Simulation summary

PBE gives Ag3CuIn8 (#21) (-2.4% strain applied along the [100] axis) a V/N of 22.5 Å3/atom.
LDA gives Li2S4SnZn (#121) (-1.5% strain applied along the [100] axis) a calculated bandgap energy of 1.54 eV. When unstrained Li2S4SnZn (Pc) is measured, the band gap is 2.87 eV (powder, diffuse reflectance).
AM05 gives Al12Mo (#204) a calculated bandgap energy of 0.00 eV.
PBE gives KFeTe2 (C2/c) a V/N of 33.7 Å3/atom.